First-principles data

DFT (r2SCAN) run on cubic Al₅Ni₄Mn₇(110) surface (#215) finished: surface energy = 1.6 J/m2
r²SCAN+rVV10 run on cubic BN (boron nitride) (#216) finished: volume = 6 Å³/atom; vs measured: volume 5.91 Å³/atom (diffraction)
hybrid DFT (HSE06) run on orthorhombic SrSe₃ (#41) finished: theoretical band gap = 1.1 eV
DFT (r2SCAN) run on Heusler MnCo₂Si(110) surface finished: surface energy = 2.4 J/m2